Formula & Space group & Case & expt. & Method & Remark & Result \\
\hline
tetragonal Hf$_{3}$PbBa$_{2}$O$_{9}$ & No. 123 & ε$_{biax}$ = +1.5% in the (110) plane, all other strains zero & - & GGA-PBE & - & electron effective mass m* 0.91 m0 \\
MoPb2 & P6222 & - & - & GGA-PBE & - & volume 23.1 Å³/atom \\
tetragonal Ni$_{2}$MnCo$_{2}$Al$_{5}$ & No. 123 & - & - & GGA-PBEsol & - & heat of formation -0.57 eV atom⁻¹ \\
rhombohedral Cu$_{2}$RhPt & No. 160 & - & - & optB88-vdW & - & electronic DOS in a window of about ±0.2 eV centered on the Fermi energy 1.119 states/eV per atom; Fermi velocity averaged over the Fermi surface 3.269 10⁵ m/s \\
trigonal PbMgSSe & No. 156 & - & - & GW (G0W0@LDA) & - & computed E$_{g}$^dir 2.441 eV \\
Ni2AuAgF7 & Imma & - & - & PBE+U & - & maximum spin magnetic moment on a single atom 1.840 Bohr magnetons \\
ScGa2AlO6 & R3 & - & - & MACE-MPA-0 (machine-learned potential) & - & elastic constant C$_{44}$ 75.08 GPa; Poisson's ratio (Hill) 0.301; aggregate compressional wave velocity V$_{P}$ 7.684 km/s; transverse acoustic velocity v$_{T}$ in polycrystalline form 4.097 km/s; θ$_{D}$^el 630.0 K \\
orthorhombic Cu$_{2}$GeTe$_{3}$ & No. 44 & (100) biaxial strain, ε = -1% & - & GGA-PBE & - & electronic DOS in a window of about ±0.2 eV centered on the Fermi energy 0.187 states/eV per atom \\
rhombohedral SnCo$_{2}$CdO$_{6}$ & No. 146 & - & - & mBJ & - & electron effective mass m* 1.66 m0 \\
SnS & - & free-standing 2D crystal & - & GGA-PBE & - & computed electronic band gap 1.49 eV \\
orthorhombic Hf$_{3}$N$_{2}$O$_{3}$ & No. 63 & under uniaxial strain of -2.25% in the [100] direction & - & PET-MAD-S 1.6 (machine-learned potential) & - & volume 13.9 Å³/atom \\
rock-salt AgF & No. 225 & - & volume = 14.89 Å³/atom (diffraction) & PET-OMat-S (machine-learned potential) & - & volume 15.8 Å³/atom \\
tetragonal Ti$_{2}$BaSrO$_{6}$ & No. 123 & (001) biaxial strain, ε = +1% & - & GGA-PBEsol & doubtful & harmonic average of the effective mass of holes over crystal directions 1.173 m0 \\
WVO4 & Cmmm & -0.5% biaxial strain in the (010) plane & - & GGA-PBE & - & electronic DOS in a window of about ±0.2 eV centered on the Fermi energy 0.447 states/eV per atom; electron spin polarization in an energy window around E$_{F}$ 56.54 %; maximum spin magnetic moment on a single atom 1.657 Bohr magnetons; energy difference ΔE with respect to the unstrained lattice 1.107 meV per atom; average in-plane stress (σ$_{xx}$ + σ$_{yy}$)/2 (tensile > 0) -2.918 GPa \\
trigonal PbGe$_{2}$Se$_{3}$ & No. 164 & - & - & GGA-PBE & - & volume 25.0 Å³/atom \\
tetragonal ZrBaO$_{3}$ & No. 140 & under uniaxial strain of -1.5% in the [001] direction & unstrained ZrBaO3 (cubic perovskite, Pm-3m): highest zone-centre phonon = 516 cm⁻¹ (single crystal, infrared reflectivity with Kramers-Kronig analysis) & GGA-PBEsol & without LO-TO splitting & highest optical phonon frequency at Γ 808 cm⁻¹ \\